compound & symmetry & system & observed & method & remark & result \\
\hline
mercury telluride (HgTe) & F$\bar{4}$3m & - & volume 33.85 Å³/atom (diffraction) & PBE & - & average volume per atom 36.7 Å3/atom \\
Ni$_6$PtFe & Fm$\bar{3}$m & - & - & PBEsol & - & lattice parameter a 7.098 Å \\
NiPdFeMn & P4mm & - & - & optB88-vdW & - & total magnetic moment per atom 1.85 μ_B/atom \\
B20 cobalt monosilicide (001) surface & - & t$_{film}$ = 8.9 Å & CoSi (P213): work function 4.87 eV (polycrystal) & PBEsol & - & work function φ 4.48 eV \\
Sn$_8$AuPd (010) surface & C222 & t$_{film}$ = 5.9 Å & - & PBE & doubtful: the k-mesh, or the interpolation on it, may be too coarse & density of electronic states g(E) within roughly 0.2 eV on either side of the Fermi level 0.191 states/eV per atom \\
ordered Hf$_{0.5}$Ti$_{0.5}$N & Pmmm & $\mathrm{S_{N}}$ (next to 2 Hf and 4 Ti), biaxial ε$_∥$ = +0.5% in (100) ({110} in cubic indices), 1/16 substitution & - & PBE & - & density of electronic states g(E) within roughly 0.4 eV on either side of the Fermi level 0.370 states/eV per atom \\
BiSb$_3$S$_2$Te$_4$ & Cm & $\mathrm{V_{S}}^{0}$ (next to 3 Sb), 30 atoms per supercell, pure elements as reference & - & r2SCAN+D4 & doubtful: it includes the strain energy of another functional's geometry & energy of formation 1.46 eV \\
ordered ZrSi$_{0.5}$Ge$_{0.5}$O$_4$ & Pmmm & - & - & HSE06@PBE & - & calculated bandgap energy 3.25 eV \\